| Compound | Symmetry | Case | measured | Functional | Remark | Result |
|---|---|---|---|---|---|---|
| BaH2CdO2Cl2 | P3m1, #156 | - | - | mBEEF | - | formation enthalpy -1.74 eV/atom |
| InAl2PAs2 | I-4m2, #119 | - | - | PBEsol | - | formation enthalpy -0.37 eV/atom |
| PdO2 (palladium dioxide) | R-3m, #166 | - | - | LDA+U | doubtful: it relaxed to a cell whose proportions differ from the given one's by over 8% | modulus of rigidity (Hill average) 49.31 GPa; Young's modulus (Voigt–Reuss–Hill average) 128.2 GPa; c11 325.7 GPa; c12 108.1 GPa; c13 53.30 GPa; c33 89.35 GPa |
| La2Ni | I4/mcm, #140 | - | - | HSE06 | - | electronic density of states near the Fermi level (within about 0.2 eV) 0.931 states/eV per atom |
| NaPt2S3 | R-3m, #166 | - | - | evGW0@r²SCAN | - | calculated direct gap Eg,dir 2.095 eV |
| Sn5SSe3Te | R3m, #160 | - | - | HSE06 | - | electron effective mass m* 0.16 mₑ |
| Pb2CdSnSe4 | R-3m, #166 | - | - | r2SCAN | - | formation enthalpy -0.60 eV/atom |
| PbTe (lead telluride) | P6_3/mmc, #194 | - | PbTe (Fm-3m): highest zone-centre phonon 31.69 cm⁻¹ (300 K, zone-centre TO phonon) | PBEsol | without LO-TO splitting | highest-frequency Γ mode without LO–TO splitting 106 cm-1 |
| RuTaO4 | I4_1md, #109 | - | - | PBEsol | doubtful | modulus of rigidity (Hill average) 103.9 GPa; Young's modulus (Voigt–Reuss–Hill average) 275.4 GPa; c11 577.7 GPa; c12 46.09 GPa; c13 191.6 GPa; c33 356.2 GPa |
| PtZn2Cu | Cmmm | - | - | PBEsol | - | lowest zone-centre optic mode frequency (negative when imaginary) 81.81 cm-1; electron-phonon coupling strength λ 0.297; electron mean free path (EMFP) at 300 K 15.82 nm |
| HfIr2Cu | I4/mmm, #139 | - | - | revTPSS | - | calculated Eg 0.00 eV |
| K2HSI | P21/m | - | - | r2SCAN | - | average S nearest-neighbor distance 1.346 angstrom |
| TiPdSi | F-43m, #216 | - | - | PBEsol | - | volume 16.3 Å3/atom |
| ScZrRuCo | F-43m, #216 | at the lattice parameters of ScZrRuIr | - | HSE06 | doubtful: the cells may be in different spin or electronic states, so their differences needn't come from the stated change | electronic density of states near the Fermi level (within about 0.2 eV) 0.397 states/eV per atom |
| MgZrAg | P4/nmm | - | - | r2SCAN | - | electronic density of states near the Fermi level (within about 0.2 eV) 0.339 states/eV per atom; Drude ħω_p (rms average over x, y and z) 4.817 eV; unscreened plasma energy in the basal plane 5.105 eV; ωp ∥ c 4.183 eV; direction-averaged ρλ 16.36 10⁻¹⁶ Ω m²; ρ0λ within the basal plane 15.16 10⁻¹⁶ Ω m² |
| AgHg2InSe2S2 | Fmm2, #42 | - | - | MACE-MPA-0+D3(BJ) (machine-learned potential) | - | bulk modulus B 50 GPa |
| YLu3Co4C4 | I-42m, #121 | - | - | BEEF-vdW | - | electronic density of states near the Fermi level (within about 0.4 eV) 0.644 states/eV per atom; spin polarisation of the electronic states near the Fermi level -27.83 %; maximum local spin moment 0.501 μB; mixing energy relative to YCoC and LuCoC in the P42/mmc structure 1.063 meV atom⁻¹ |
| ZnSb2 | I4122 | - | - | PET-OMat-S (machine-learned potential) | - | lowest zone-centre optic mode frequency (negative when imaginary) 43.51 cm-1 |
| Rb2PbCd2Se4 | C2/m | +1% uniaxial strain along [010] | - | WC | - | energy difference ΔE with respect to the unstrained lattice 0.417 meV atom⁻¹; σ_uniaxial (tensile > 0) 0.442 GPa |
| Ag2InGaSe2Te2 | C2 | +2% biaxial strain in the (001) plane | - | PET-OMAD-S+D3(BJ) (machine-learned potential) | - | lowest zone-centre optic mode frequency (negative when imaginary) 17.39 cm-1 |
| La2O3 | R-3c | - | La2O3 (C-form, Ia-3): optical gap 5.6 eV (film, onset of strong absorption, UV absorption edge) | HSE06 | - | calculated direct gap Eg,dir 5.501 eV |
| Rb4Sr4AsPBi2 | I4mm, #107 | - | - | r2SCAN | doubtful | harmonic mean of the directional hole effective masses 0.941 mₑ |
| cubic perovskite barium zirconium sulfide | - | - | BaZrS3 (distorted perovskite, Pnma): band gap 1.85 eV (ceramic, optical measurement) | HSE06 | - | calculated direct gap Eg,dir 1.649 eV |
| Li2MgZnSb2 | P-4m2 | - | - | SOGGA | - | formation enthalpy -0.39 eV/atom |
| NbPt2Cu | P4/mmm | - | - | PBEsol | without LO-TO splitting | highest-frequency Γ mode without LO–TO splitting 194 cm-1 |
| Cs2KCl3 | P-3m1, #164 | - | - | PBEsol | - | modulus of rigidity (Hill average) 7.42 GPa; Young's modulus (Voigt–Reuss–Hill average) 19.21 GPa; c11 24.19 GPa; c12 9.11 GPa; c13 12.83 GPa |
| RbTlPdF3Br | Pm, #6 | under biaxial strain of -2% in the (001) plane | - | DD-r²SCANH | - | calculated Eg 4.30 eV |
| ceria (cerium dioxide) | Fm-3m, #225 | under biaxial strain of +1.5% in the (111) plane | unstrained CeO2 (Fm-3m): thermal conductivity 0.117 W/(cm K) (ceramic, 320.3 K, sintered, density 6.20 g/cm3), thermal conductivity 10.8 W/(m K) (300 K), thermal conductivity 11.5 W/(m K) (ceramic, 311 K, not fully dense, bulk density 6.20 g/cm3, high vacuum apparatus) | PBEsol | - | lowest zone-centre optic mode frequency (negative when imaginary) 263.4 cm-1; average lattice thermal conductivity at 300 K 13.05 W/(m·K); basal-plane (⊥ c) lattice thermal conductivity at T = 300 K 12.45 W/(m·K); lattice thermal conductivity parallel to c (300 K) 14.25 W/(m·K); Tr(κL)/3 at 300 K with zero isotopic mass variance 13.07 W/(m·K) |
| NiAgCu2 | P4mm | - | - | MACE-MPA-0 (machine-learned potential) | - | bulk modulus B 125 GPa |
| YNiHgGe2 | I-4m2, #119 | - | - | HSE06 | - | lowest zone-centre optic mode frequency (negative when imaginary) 33.33 cm-1 |
| CoPtH6 | R-3, #148 | - | - | r2SCAN | - | volume 7.1 Å3/atom |
| PbFCl-type LaSeF | P4/nmm | - | - | r2SCAN | - | harmonic mean of the directional hole effective masses 0.500 mₑ; modulus of rigidity (Hill average) 41.81 GPa; Young's modulus (Voigt–Reuss–Hill average) 108.7 GPa; c11 145.7 GPa; c12 65.14 GPa |